* Cu7InCr8O32 [#2]: r²SCANh formation energy -1.4 eV/atom
* Y2CuSi [Amm2]: LDA formation energy -0.6 eV/atom
* Y12Co6Si [#204]: r2SCAN formation energy -0.1 eV/atom
* CaSb2O6 (calcium metaantimonate) [#136]: r²SCAN+rVV10 formation energy -2.0 eV/atom
* Ba12V4O19 [#5]: r2SCAN formation energy -2.9 eV/atom
* CaZrNi2Si2 [#164]: r2SCAN formation energy -0.7 eV/atom
* MgNi3B2 [#181]: r2SCAN formation energy -0.4 eV/atom
* Ba3Pt2Zn [#62]: r2SCAN formation energy -0.7 eV/atom
* Ag3BO3 [R-3c]: r2SCAN formation energy -1.0 eV/atom
* MnP-type iridium monosilicide [#62]: r2SCAN formation energy -0.7 eV/atom; vs measured: formation enthalpy = -133.89 kJ/mol
* Li2Ca [#227]: r2SCAN formation energy 0.0 eV/atom; vs measured: Li2Ca (P63/mmc): formation enthalpy = -8.701 kJ/mol (solution calorimetry in liquid Sn)
* VRuP [Pnma]: r2SCAN formation energy -0.8 eV/atom